First-principles data

DFT-PBE run on rock-salt caesium fluoride [Fm-3m, no. 225] finished: Hill-averaged shear modulus GH = 9.53 GPa, modulus of elasticity (Hill average) = 24.83 GPa, stiffness matrix element C11 = 37.54 GPa, stiffness matrix element C12 = 12.63 GPa, stiffness matrix element C44 = 7.96 GPa [observed: shear modulus 9.61 GPa (NaCl structure, polycrystal, 298 K, Voigt-Reuss-Hill average of single-crystal constants, from single-crystal elastic constants), Young's modulus 25.41 GPa (NaCl structure, polycrystal, 298 K, Voigt-Reuss-Hill average of single-crystal constants, from single-crystal elastic constants), C11 44.06 GPa (NaCl structure, single crystal, 298 K, adiabatic, ultrasonic), C12 15.4 GPa (rocksalt), C44 8 GPa (rocksalt, 298 K, room-temperature data)]
PET-MAD-S 1.6 (machine-learned potential) run on tetragonal YGaN2 [P-4m2, no. 115] finished: Hill-averaged shear modulus GH = 43.01 GPa, modulus of elasticity (Hill average) = 117.0 GPa, stiffness matrix element C11 = 237.0 GPa, stiffness matrix element C12 = 69.41 GPa, stiffness matrix element C13 = 123.2 GPa, stiffness matrix element C33 = 158.2 GPa
PET-OMAD-S (machine-learned potential) run on diamond cubic elemental silicon [Fd-3m, no. 227], at 8 GPa finished: Hill-averaged shear modulus GH = 50.53 GPa, modulus of elasticity (Hill average) = 133.0 GPa, stiffness matrix element C11 = 168.5 GPa, stiffness matrix element C12 = 96.86 GPa, stiffness matrix element C44 = 63.65 GPa, polycrystalline Poisson's ratio ν (Hill average) = 0.316 [observed: Si (Fd-3m) at ambient pressure: shear modulus 65.97 GPa (298 K), Young's modulus 165 GPa, Poisson's ratio 0.279; Si (cubic, Fd-3m) at ambient pressure: C11 165 GPa (single crystal, 298 K), C12 64 GPa (single crystal, 298 K); Si (diamond, Fd-3m) at ambient pressure: C44 79.2 GPa (single crystal)]
DFT-PBE run on cubic columbium (Nb) [Im-3m, no. 229] finished: Hill-averaged shear modulus GH = 30.86 GPa, modulus of elasticity (Hill average) = 87.34 GPa, stiffness matrix element C11 = 251.2 GPa, stiffness matrix element C12 = 131.3 GPa, stiffness matrix element C44 = 19.12 GPa, polycrystalline Poisson's ratio ν (Hill average) = 0.415 [observed: shear modulus 38 GPa (bcc), Young's modulus 110 GPa (polycrystal, 293 K, cast niobium), C11 247.4 GPa (bcc, single crystal, ultrasonic), C12 134 GPa (single crystal, 298 K, adiabatic), C44 28.7 GPa (bcc, 298 K), Poisson's ratio 0.397 (bcc, 298 K)]
PET-OMAD-S (machine-learned potential) run on zinc-blende CdSe [F-43m] finished: Hill-averaged shear modulus GH = 14.72 GPa, modulus of elasticity (Hill average) = 40.31 GPa, energy difference ΔE with respect to the wurtzite phase = -0.38 meV per atom, polycrystalline Poisson's ratio ν (Hill average) = 0.369, vL (polycrystal) = 3.543 km s⁻¹, polycrystalline transverse sound velocity = 1.615 km s⁻¹ [observed: CdSe (F-43m): Young's modulus 53 GPa (film, on GaSb (211)B substrate, nanoindentation); CdSe (P63mc): shear modulus 15.29 GPa (polycrystal, 295 K, from pulse-echo speeds of sound), Poisson's ratio 0.37, longitudinal speed of sound 3.86 km/s (single crystal, 300 K, piezoelectrically active mode), transverse speed of sound 1.59 km/s]
DFT-PBEsol run on InGaN2 [P-4m2], +2.4% uniaxial strain along [001] finished: Hill-averaged shear modulus GH = 73.09 GPa, modulus of elasticity (Hill average) = 189.4 GPa, stiffness matrix element C11 = 280.0 GPa, stiffness matrix element C12 = 54.40 GPa, stiffness matrix element C13 = 122.8 GPa
PET-OMAD-S (machine-learned potential) run on cubic LiRhAl2 [Fm-3m, no. 225] finished: Hill-averaged shear modulus GH = 55.69 GPa, modulus of elasticity (Hill average) = 144.1 GPa, stiffness matrix element C11 = 147.9 GPa, stiffness matrix element C12 = 100.3 GPa, stiffness matrix element C44 = 97.16 GPa, polycrystalline Poisson's ratio ν (Hill average) = 0.293
PET-OMAD-S (machine-learned potential) run on NbGa3 [I4/mmm] finished: Hill-averaged shear modulus GH = 69.02 GPa, modulus of elasticity (Hill average) = 174.4 GPa, stiffness matrix element C11 = 205.3 GPa, stiffness matrix element C12 = 122.1 GPa, stiffness matrix element C13 = 53.47 GPa, stiffness matrix element C33 = 237.3 GPa
PET-OMat-S (machine-learned potential) run on LaAl2As2 [P-3m1] finished: Hill-averaged shear modulus GH = 29.55 GPa, modulus of elasticity (Hill average) = 76.68 GPa, stiffness matrix element C11 = 89.29 GPa, stiffness matrix element C12 = 57.02 GPa, stiffness matrix element C13 = 37.12 GPa, stiffness matrix element C33 = 128.4 GPa
DFT-PBEsol run on cubic K3IO [Pm-3m, no. 221] finished: Hill-averaged shear modulus GH = 14.26 GPa, modulus of elasticity (Hill average) = 34.93 GPa, stiffness matrix element C11 = 44.13 GPa, stiffness matrix element C12 = 9.63 GPa, stiffness matrix element C44 = 12.56 GPa
PET-OMAD-S (machine-learned potential) run on fergusonite lanthanum orthoniobate finished: Hill-averaged shear modulus GH = 34.94 GPa, modulus of elasticity (Hill average) = 95.32 GPa, polycrystalline Poisson's ratio ν (Hill average) = 0.364, vL (polycrystal) = 5.280 km s⁻¹, polycrystalline transverse sound velocity = 2.441 km s⁻¹, Debye temperature from elastic constants = 340.0 K
PET-OMAD-S (machine-learned potential) run on matlockite-type SrFCl [P4/nmm] finished: Hill-averaged shear modulus GH = 25.95 GPa, modulus of elasticity (Hill average) = 66.91 GPa, stiffness matrix element C11 = 91.61 GPa, stiffness matrix element C12 = 26.15 GPa, stiffness matrix element C13 = 41.65 GPa, stiffness matrix element C33 = 73.51 GPa [observed: C11 93.8 GPa (ultrasonic and Brillouin scattering), C12 29.6 GPa (ultrasonic and Brillouin scattering), C33 76.8 GPa (ultrasonic and Brillouin scattering)]
PET-OMAD-S (machine-learned potential) run on cubic boron nitride, at 5 GPa finished: Hill-averaged shear modulus GH = 343.2 GPa, modulus of elasticity (Hill average) = 793.2 GPa, stiffness matrix element C11 = 730.0 GPa, stiffness matrix element C12 = 210.5 GPa, stiffness matrix element C44 = 413.7 GPa, polycrystalline Poisson's ratio ν (Hill average) = 0.155 [observed: BN (F-43m): Poisson's ratio 0.12 (single crystal, dense-aggregate value from single-crystal elastic constants); BN (F-43m) at ambient pressure: C11 820 GPa; BN (cubic (c-BN), F-43m) at ambient pressure: C12 190 GPa; BN (cubic, F-43m) at ambient pressure: shear modulus 409 GPa (isotropic average), Young's modulus 850 GPa (polycrystal, bulk, 100 nm indent depth, nanoindentation), C44 480 GPa]
DFT-PBE run on rock-salt ZnO [Fm-3m] finished: Hill-averaged shear modulus GH = 61.99 GPa, modulus of elasticity (Hill average) = 165.6 GPa, stiffness matrix element C11 = 222.1 GPa, stiffness matrix element C12 = 141.0 GPa, stiffness matrix element C44 = 82.38 GPa [observed: ZnO (P63mc): Young's modulus 119 GPa (ceramic, 298 K, 0.5% porosity); ZnO (zincite, P63mc): shear modulus 44.2 GPa (polycrystal, 298 K, 99% dense, ultrasonic interferometry)]
DFT-PBEsol run on galena (PbS) [Fm-3m] finished: Hill-averaged shear modulus GH = 33.22 GPa, modulus of elasticity (Hill average) = 84.22 GPa, stiffness matrix element C11 = 149.4 GPa, stiffness matrix element C12 = 15.95 GPa, stiffness matrix element C44 = 19.97 GPa [observed: shear modulus 33 GPa (cubic, polycrystal, 293 K, isotropic average from single-crystal data), Young's modulus 84 GPa (cubic, polycrystal, 293 K), C11 124 GPa (300 K), C12 29.8 GPa (galena, single crystal, 298 K), C44 24.8 GPa (cubic)]
DFT-PBEsol run on cubic plumbous fluoride (PbF2) [Fm-3m, no. 225] finished: Hill-averaged shear modulus GH = 24.14 GPa, modulus of elasticity (Hill average) = 65.58 GPa, stiffness matrix element C11 = 113.2 GPa, stiffness matrix element C12 = 59.41 GPa, stiffness matrix element C44 = 22.47 GPa [observed: shear modulus 22.97 GPa (fluorite, 300 K, Hill average of single-crystal elastic constants, ultrasonic pulse), Young's modulus 60.6 GPa (β), C11 88.8 GPa (fluorite, single crystal), C12 47.2 GPa (cubic, single crystal, 300 K), C44 24.54 GPa (cubic, single crystal, 300 K)]
DFT-PBEsol run on rhombohedral silver hydrogen difluoride (AgHF2) [R-3m, no. 166] finished: Hill-averaged shear modulus GH = 2.97 GPa, modulus of elasticity (Hill average) = 8.73 GPa, stiffness matrix element C11 = 46.71 GPa, stiffness matrix element C12 = 41.51 GPa, stiffness matrix element C13 = 49.53 GPa
PET-OMAD-S (machine-learned potential) run on tetragonal Ga2AlP3 [I-4m2, no. 119] finished: Hill-averaged shear modulus GH = 43.74 GPa, modulus of elasticity (Hill average) = 110.9 GPa, stiffness matrix element C11 = 146.8 GPa, stiffness matrix element C12 = 31.81 GPa, stiffness matrix element C13 = 60.11 GPa, stiffness matrix element C33 = 119.4 GPa
DFT-PBEsol run on KH [Fm-3m] finished: Hill-averaged shear modulus GH = 11.14 GPa, modulus of elasticity (Hill average) = 26.71 GPa, stiffness matrix element C11 = 32.13 GPa, stiffness matrix element C12 = 6.15 GPa, stiffness matrix element C44 = 10.05 GPa, highest zone-center phonon frequency of the computed cell = 651.4 cm-1
PET-OMAD-S (machine-learned potential) run on YNi2B2C [I4/mmm] finished: Hill-averaged shear modulus GH = 88.11 GPa, modulus of elasticity (Hill average) = 229.1 GPa, stiffness matrix element C11 = 328.8 GPa, stiffness matrix element C12 = 127.2 GPa, stiffness matrix element C13 = 132.3 GPa, stiffness matrix element C33 = 279.2 GPa [observed: C11 294 GPa (300 K, ultrasound), C12 143.9 GPa (77 K, ultrasonic phase method), C13 125 GPa (300 K, ultrasound), C33 256.1 GPa (77 K, ultrasonic phase method)]
PET-OMAD-S (machine-learned potential) run on trigonal Y3AgIr2 [P-3m1, no. 164] finished: Hill-averaged shear modulus GH = 39.42 GPa, modulus of elasticity (Hill average) = 105.8 GPa, highest zone-center phonon frequency of the computed cell = 190.1 cm-1, formation energy referenced to the Pm-3m phases of YIr and YAg = -36.72 meV per atom, polycrystalline Poisson's ratio ν (Hill average) = 0.343, vL (polycrystal) = 3.988 km s⁻¹
AM05 run on alpha-caesium chloride [Pm-3m, no. 221] finished: Hill-averaged shear modulus GH = 9.53 GPa, modulus of elasticity (Hill average) = 24.12 GPa, stiffness matrix element C11 = 37.01 GPa, stiffness matrix element C12 = 7.16 GPa, stiffness matrix element C44 = 7.00 GPa [observed: shear modulus 9.91 GPa (CsCl type, 293 K, Hill average from single-crystal constants, ultrasonic pulse), Young's modulus 25 GPa (cubic, polycrystal, 293 K), C11 36.4 GPa (cubic, 298 K), C12 8.82 GPa (CsCl type, single crystal, 298 K, adiabatic), C44 8 GPa (single crystal, 293 K, ultrasonic)]
DFT-PBEsol run on rock-salt stannous telluride finished: Hill-averaged shear modulus GH = 31.56 GPa, modulus of elasticity (Hill average) = 77.55 GPa, stiffness matrix element C11 = 139.7 GPa, stiffness matrix element C12 = 1.53 GPa, stiffness matrix element C44 = 17.53 GPa, highest zone-center phonon frequency of the computed cell = 85.05 cm-1 [observed: shear modulus 20.8 GPa (isotropic average of measured elastic constants), Young's modulus 51.2 GPa (ultrasonic pulse echo), C11 109.3 GPa (cubic, 293 K), C12 2.1 GPa (298 K), C44 11.33 GPa (rock salt, 300 K)]
PET-OMat-S (machine-learned potential) run on trigonal Cu2RhAg [P3m1, no. 156] finished: Hill-averaged shear modulus GH = 49.38 GPa, modulus of elasticity (Hill average) = 133.0 GPa, stiffness matrix element C11 = 231.4 GPa, stiffness matrix element C12 = 123.2 GPa, stiffness matrix element C13 = 91.42 GPa, stiffness matrix element C33 = 230.4 GPa
DFT-PBEsol run on zinc-blende ZnS [F-43m, no. 216] finished: Hill-averaged shear modulus GH = 34.53 GPa, modulus of elasticity (Hill average) = 90.45 GPa, stiffness matrix element C11 = 106.8 GPa, stiffness matrix element C12 = 65.44 GPa, stiffness matrix element C44 = 48.65 GPa, polycrystalline Poisson's ratio ν (Hill average) = 0.310 [observed: shear modulus 31.2 GPa (β), Young's modulus 74.5 GPa (zinc blende), C11 104 GPa (cubic, single crystal), C12 65.3 GPa (zincblende, 300 K), C44 43.6 GPa (sphalerite, single crystal, 298 K), Poisson's ratio 0.318 (zincblende, polycrystal, CVD multispectral grade)]
DFT-PBEsol run on B11 TiAg [P4/nmm] finished: Hill-averaged shear modulus GH = 47.61 GPa, modulus of elasticity (Hill average) = 126.5 GPa, stiffness matrix element C11 = 215.4 GPa, stiffness matrix element C12 = 50.16 GPa, stiffness matrix element C13 = 101.4 GPa, stiffness matrix element C33 = 166.1 GPa
PET-OMAD-S (machine-learned potential) run on sphalerite zinc telluride finished: Hill-averaged shear modulus GH = 23.45 GPa, modulus of elasticity (Hill average) = 60.68 GPa, energy difference ΔE with respect to the wurtzite phase = -3.33 meV per atom, polycrystalline Poisson's ratio ν (Hill average) = 0.294, vL (polycrystal) = 3.749 km s⁻¹, polycrystalline transverse sound velocity = 2.025 km s⁻¹ [observed: shear modulus 23.5 GPa, Young's modulus 61.1 GPa, Poisson's ratio 0.3 (isotropic average of measured elastic constants), longitudinal speed of sound 3.8 km/s (298 K)]
PET-OMAD-S (machine-learned potential) run on YTaSe4 [P2/c] finished: Hill-averaged shear modulus GH = 23.01 GPa, modulus of elasticity (Hill average) = 61.71 GPa, polycrystalline Poisson's ratio ν (Hill average) = 0.341, vL (polycrystal) = 3.770 km s⁻¹, polycrystalline transverse sound velocity = 1.853 km s⁻¹, Debye temperature from elastic constants = 214.2 K
DFT (LDA) run on cubic dipotassium monosulfide (K2S) [Fm-3m, no. 225] finished: Hill-averaged shear modulus GH = 10.64 GPa, modulus of elasticity (Hill average) = 27.76 GPa, stiffness matrix element C11 = 39.71 GPa, stiffness matrix element C12 = 15.60 GPa, stiffness matrix element C44 = 9.79 GPa, highest zone-center phonon frequency of the computed cell = 196.5 cm-1
DFT-PBEsol run on trigonal HfSiC2 [P3m1, no. 156], +0.8% biaxial strain in the (0001) plane finished: Hill-averaged shear modulus GH = 62.47 GPa, modulus of elasticity (Hill average) = 166.3 GPa, stiffness matrix element C11 = 275.3 GPa, stiffness matrix element C12 = 101.4 GPa, stiffness matrix element C13 = 128.3 GPa
MACE-MPA-0 (machine-learned potential) run on tetragonal ordered In0.5Ga0.5Te [P4/mmm, no. 123] finished: Hill-averaged shear modulus GH = 19.07 GPa, modulus of elasticity (Hill average) = 49.97 GPa, stiffness matrix element C11 = 67.18 GPa, stiffness matrix element C12 = 36.70 GPa, stiffness matrix element C13 = 26.15 GPa, stiffness matrix element C33 = 81.77 GPa
PET-MAD-S 1.6 (machine-learned potential) run on RuWN [P4/nmm] finished: Hill-averaged shear modulus GH = 119.8 GPa, modulus of elasticity (Hill average) = 321.4 GPa, stiffness matrix element C11 = 642.6 GPa, stiffness matrix element C12 = 238.1 GPa, stiffness matrix element C13 = 221.1 GPa, stiffness matrix element C33 = 440.5 GPa